Computed values

* V₂Ba₂O₇ (No. 2): HSE06 hybrid DFT computed smallest valence-to-conduction band separation at the same k-point 5.17 eV [expt.: band gap = 3.09 eV (powder, UV-visible absorption edge)]